First-principles data

According to r2SCAN meta-GGA, cubic FeGa (Pm-3m) has a lattice constant a of 2.937 Å, a density of 8.230 g/cm³, a mean distance to the nearest neighbour of 2.544 Å and a shortest distance between two atoms of 2.544 Å.
According to HSEsol, neutral molybdenum on the tellurium site in 2H-MoTe2 (under +1% of biaxial strain in the (0001) plane, 24-atom cell) has a theoretical widest gap near the Fermi level of 0.211 eV and a theoretical gap between filled and empty levels of 0.000 eV. Experimentally, undoped MoTe2 (2H, P63/mmc) has a band gap of 0.88 eV (300 K, infrared measurement at ambient conditions).